With r2SCAN, we obtain for Ba₃P₆O₆N₈ (P3̄, No. 147) a calculated band gap of 5.12 eV.
Calculations on C13H11ClN2O7 (P-1) with r2SCAN+rVV10 yield a calculated band gap of 2.67 eV.
Calculations on GeSb₄S₇ (P3̄m1, No. 164) with GW (G0W0 from r2SCAN) yield a calculated band gap of 0.84 eV.
Calculations on Ir₂SrSi₂ (I4/mmm, No. 139) with HSE06 yield a calculated band gap of 0.00 eV.
With r2SCAN, we obtain for SrZrP₂O₈ (P1̄, No. 2) a calculated band gap of 4.86 eV.
With r2SCAN, we obtain for Al₃Rh₄Zr (R3̄m, No. 166) a calculated band gap of 0.00 eV.
With r2SCAN+rVV10, we obtain for CsCaIBr2 (I4/mcm) a calculated band gap of 4.98 eV.
Calculations on rubidium iodate (R3m, No. 160) with r2SCAN yield a calculated band gap of 3.23 eV. Experimentally, it has a band gap of 4.0 eV (powder).
With HSE06, we obtain for BiI2Cl (C2/m) a calculated band gap of 2.86 eV.
With HSE06, we obtain for BiSn₂Ba (Cm, No. 8) a calculated band gap of 0.00 eV.
With HSE06, we obtain for Ti₂NaRb₃Cl₉ (Cm, No. 8) a calculated band gap of 0.88 eV.
Calculations on C₁₂H₈ClNO₅S (P1̄, No. 2) with HSE06 yield a calculated band gap of 3.22 eV.
With r2SCAN, we obtain for Rh₂Mg₂Ca (P4/mbm, No. 127) a calculated band gap of 0.00 eV.
With GW (G0W0 from r2SCAN), we obtain for langasite-type Ba₃Zn₃TeO₁₄P₂ a calculated band gap of 5.90 eV.
Calculations on V6W3Mo (P21/m) with r2SCAN yield a calculated band gap of 0.00 eV.
Calculations on YHf2P3 (P-3m1) with r2SCAN yield a calculated band gap of 0.00 eV.